hybrid DFT (HSE06) run on La2MgHfO6 (R-3) finished: calculated VBM–CBM gap = 6.31 eV
DD-RSH-CAM with spin-orbit coupling run on chalcopyrite MgSiAs2 finished: calculated VBM–CBM gap = 1.89 eV [expt.: band gap = 1.83 eV]
hybrid DFT (HSE06) run on In2SnSe4 (C2/m) finished: calculated VBM–CBM gap = 0.14 eV
DFT (r2SCAN) run on AgIn3P2Te2 (Cm) finished: calculated VBM–CBM gap = 0.00 eV